Calculated properties

formula  space group  system  method  remark  result  experimental value
SrCaTi2O6  I-42m  -0.8% biaxial strain in the (001) plane  DFT (LDA)  -  calculated Eg 2.2 eV  -
cubic Laves phase LuAl2  Fd-3m  -  DFT-r2SCAN  -  ρ_calc 6.656 g/cc; average distance from each atom to its closest neighbor 2.880 angstrom; cell parameter a 7.702 angstrom; mean bond length between the Lu site and its 16 nearest neighbours 3.229 angstrom  density = 6.552 g/cm³ (X-ray density), a = 7.744 Å (powder XRD)
B2 PdCu  Pm-3m  -  PW91  doubtful  electronic density of states near the Fermi level (within about 0.2 eV) 0.609 states/eV per atom  -
ordered Sn₀.₃₁₂₅Ge₀.₆₈₇₅  P3m1  -  DFT (LDA)  -  volume per atom 25 Å3/atom  -
C54 TiSi₂  Fddd  -1.5% axial strain along [001] at fixed cross-section  DFT-PBE  -  electronic density of states near the Fermi level (within about 0.2 eV) 0.360 states/eV per atom; strain-induced change in total energy 4.347 meV per atom; applied uniaxial stress (σ > 0 for tension) -6.553 GPa  -
Tl₁₂NFBr₈  P4/m  -  DFT-PBE  -  hole eff. mass (directional harmonic avg.) 0.452 m₀  -
Hf₂TaC₃  Immm  lattice parameters set to TaTi₂C₃ values  DFT-PBE  -  average distance from each atom to its closest neighbor 2.181 angstrom; mean bond length between the Hf site and its 6 nearest neighbours 2.202 angstrom  -
GaZn₃Ni₃Sb  Amm2  -  SevenNet-l3i5 (machine-learned potential)  -  bulk modulus 123 GPa  -
GeC  P3m1  -4.5% biaxial strain parallel to (0001), zero out-of-plane strain  DFT-PBEsol  -  lowest zone-center optical phonon frequency (negative if imaginary) 56.75 cm-1; ε∞ (isotropic average) 7.645; n_avg (long-wavelength limit, mean over directions) 2.765; birefringence n∥ − n⊥ relative to the optic axis 0.140  -
ferrite (Fe)  -  -  DFT-PBE  -  elastic stiffness constant C12 144.4 GPa; elastic stiffness constant C44 97.02 GPa; maximum site-projected spin moment 2.194 μ_B  C12 = 141 GPa (α, bcc, single crystal, 298 K), C44 = 118 GPa (single crystal, 300 K), ordered moment = 2.22 μB (bcc, for Fe, polarised neutron diffraction)
PbCdLi₂  Fm3̄m  -  DFT-PBEsol  -  electronic density of states near the Fermi level (within about 0.2 eV) 0.320 states/eV per atom; ⟨vF⟩ 10.68 10⁵ m/s  -
TiTaNbAl9  Fmm2  +4.5% shear strain between [001] and [010]  SevenNet-0 (machine-learned potential)  -  strain-induced change in total energy 2.573 meV per atom; shearing stress (τ) 1.196 GPa  -
InBaKP₂  P4̄m2  -  PET-OMAD-S (machine-learned potential)  without LO-TO splitting  highest-frequency Γ mode without LO–TO splitting 275 cm-1  -
Ni₆GeSi₂  P6̄2m  -  MACE-MPA-0 (machine-learned potential)  -  lowest zone-center optical phonon frequency (negative if imaginary) 127.6 cm-1  -
ordered In₀.₂Ga₀.₈P  R3m  -  DFT-PBEsol  -  hole eff. mass (directional harmonic avg.) 0.248 m₀  -
AlCNi₃  Pm3̄m  -  PET-OMAD-S (machine-learned potential)  -  volume per atom 10 Å3/atom  -